{"compound": "InAu₂Sb", "space_group": "R3̄m", "method": "HSE", "remark": "doubtful: it includes the strain energy of another functional's geometry", "ΔEf [eV atom⁻¹]": -0.05}
{"compound": "Ge₃Si₃N₈", "space_group": "P3", "system": "Al on the Ge site (site 1 of 2), substitution level 1/6", "method": "r²SCAN", "total spin magnetic moment of the cell [Bohr magnetons]": 1, "maximum spin magnetic moment on a single atom [Bohr magnetons]": 0.309}
{"compound": "MgSc₂InN", "space_group": "P4/mmm", "system": "neutral Sc-on-Mg antisite defect, 30-atom host supercell, chemical potentials taken from the elemental phases", "method": "BEEF-vdW", "remark": "doubtful: it includes the strain energy of another functional's geometry", "ΔEf [eV]": -0.99}
{"compound": "Rb₂CaZnF₆", "space_group": "Fm3̄m", "system": "S on the F site, substitution level 1/24", "method": "GGA-PBEsol", "substitution energy [eV]": 5.91}
{"compound": "Co₄PdSe₈", "space_group": "I4̄m2", "system": "neutral Se vacancy (4-fold site), 26-atom host supercell, chemical potentials taken from the elemental phases", "method": "MACE-MPA-0 (machine-learned potential)", "ΔEf [eV]": 1.95}
{"compound": "Li₂BaSiTe₄", "space_group": "I4̄2m", "system": "(100)-oriented surface, 11.2 Å slab", "method": "GGA-PBEsol", "electron affinity [eV]": 4.28}
{"compound": "rock-salt MnN", "space_group": "Fm3̄m", "system": "F on the N site, substitution level 1/16", "method": "GGA-PBEsol", "remark": "not the ground state", "substitution energy [eV]": -1.40}
{"compound": "Zr3MoRu2Si3", "space_group": "Cm", "method": "WC", "DOS near EF (about ±0.4 eV) [states/eV per atom]": 0.392}
{"compound": "SrAu₃Zn₂", "space_group": "P6/mmm", "method": "PET-OMAD-S (machine-learned potential)", "ΔEf [eV atom⁻¹]": -0.46}
{"compound": "ZrRhZnIn", "space_group": "F4̄3m", "system": "(110)-oriented surface, 4.6 Å slab", "method": "r2SCAN+SOC", "remark": "doubtful: it includes the strain energy of another functional's geometry", "surface energy σ [J m-2]": 1.40}
{"compound": "Ta2Nb2As7P", "space_group": "P1", "method": "r²SCAN", "bulk elastic modulus [GPa]": 143}
{"compound": "Ni₂SiO₄ spinel", "system": "B on the Ni site, substitution level 1/8", "method": "vdW-DF", "remark": "doubtful: it includes the strain energy of another functional's geometry", "substitution energy [eV]": -0.62}
{"compound": "Sr₂YScAu₄Zn₄", "space_group": "C2/m", "method": "GGA-PBEsol", "speed of sound (longitudinal, polycrystalline) [km s⁻¹]": 3.251, "S-wave velocity of the polycrystalline material [km s⁻¹]": 1.491, "ΘD (elastic) [K]": 179.7}
{"compound": "MnS", "space_group": "I4̄m2", "method": "SOGGA", "maximum spin magnetic moment on a single atom [Bohr magnetons]": 3.855, "experiment": "MnS (Fm-3m): ordered moment 4.54 μB (powder, for Mn, 4.2 K, neutron diffraction)"}
{"compound": "orthorhombic LaYO₃", "space_group": "Pnma", "system": "Lu on the La site, dopant: Lu, 12.5%", "method": "HSE", "computed maximum bandgap in the neighbourhood of the Fermi energy [eV]": 6.292, "computed E_gap (HOMO-LUMO) [eV]": 6.292}
{"compound": "TiPd2Cd", "space_group": "P4/mmm", "method": "r²SCAN", "mean atomic volume [Å³ per atom]": 16.4}
{"compound": "HfTiN₂", "space_group": "C2/m", "method": "optB86b-vdW", "DOS near EF (about ±0.4 eV) [states/eV per atom]": 0.394}
{"compound": "4H-Ag", "space_group": "P6₃/mmc", "system": "substitutional Sc (site 2 of 2), substitution level 1/36", "method": "r²SCAN", "lattice constant a [Å]": 2.911, "unit cell dimension c [Å]": 9.494, "⟨dNN⟩ (dopant site, 12-fold coordination) [Å]": 2.920, "volumetric strain based on volume per atom [%]": 0.536}
{"compound": "Ti3Pt2NiGe3", "space_group": "P3m1", "system": "(11-20) surface, 6.2 Å film", "method": "r²SCAN", "WF [eV]": 4.31}
{"compound": "AlB4N5", "space_group": "I-4", "system": "neutral N vacancy (3-fold site), 30-atom cell", "method": "HSE", "average displacement of first-nearest-neighbor atoms away from the defect site [Å]": 0.121, "maximum atomic displacement in the host lattice [Å]": 0.406}
{"compound": "RbCuTe₃", "space_group": "C2/c", "system": "(001)-oriented surface, 15.4 Å slab", "method": "r²SCAN", "WF [eV]": 4.85}
{"compound": "Cs₂TeCl₄Br₂", "space_group": "I4/mmm", "system": "(100)-oriented surface, 11.3 Å slab", "method": "HSE", "electron affinity [eV]": 3.52}
{"compound": "Fe7Ni2", "space_group": "P-3m1", "method": "EAM (force field)", "Voigt–Reuss–Hill shear modulus [GPa]": 52.47, "VRH-averaged elastic modulus E [GPa]": 144.7, "C11 [GPa]": 340.7, "C12 [GPa]": 148.2, "C13 [GPa]": 101.0, "C33 [GPa]": 416.3}
{"compound": "PdAg", "space_group": "P6̄m2", "system": "(112̄0)-oriented surface, 8.4 Å slab", "method": "r²SCAN", "surface energy σ [J m-2]": 1.45}
{"compound": "ScAgSe2", "space_group": "P212121", "system": "(100) surface, 9.9 Å film", "method": "GGA-PBEsol", "surface energy σ [J m-2]": 0.56}
{"compound": "Ta₂O₅", "space_group": "Pmmn", "method": "GGA-PBEsol", "computed maximum bandgap in the neighbourhood of the Fermi energy [eV]": 2.274, "computed E_gap (HOMO-LUMO) [eV]": 2.274, "experiment": "Ta2O5 (phase not stated): band gap 4.2 eV (300 K)"}
{"compound": "SrNi₄P₂", "system": "slab cut parallel to the (001) plane, about 9 Å thick, orientation given in the ordered crystal's axes, with zirconium in place of the outermost strontium", "method": "HSE", "computed band gap [eV]": 0.00}
{"compound": "Heusler ScNi₂Al", "method": "GGA-PBEsol", "ΔEf [eV atom⁻¹]": -0.64}
{"compound": "CsNaCuP", "space_group": "P2₁/m", "system": "Se on the P site, substitution level 1/8", "method": "MACE-MPA-0 (machine-learned potential)", "substitution energy [eV]": -0.83}
{"compound": "CaPtSiGe₂", "space_group": "I4mm", "method": "r²SCAN", "DOS near EF (about ±0.4 eV) [states/eV per atom]": 0.304}
{"compound": "NdCoSb2", "space_group": "P4/nmm", "method": "PBEsol+DMFT", "largest local d moment surviving at long times in the paramagnet [Bohr magnetons]": 0.562, "largest instantaneous d-shell moment m_inst [Bohr magnetons]": 1.460, "quasiparticle mass enhancement": 1.987}
{"compound": "Ti₆ZnTe₂", "space_group": "P6̄2m", "system": "(101̄0)-oriented surface, 6.1 Å slab", "method": "r²SCAN", "surface energy σ [J m-2]": 1.34}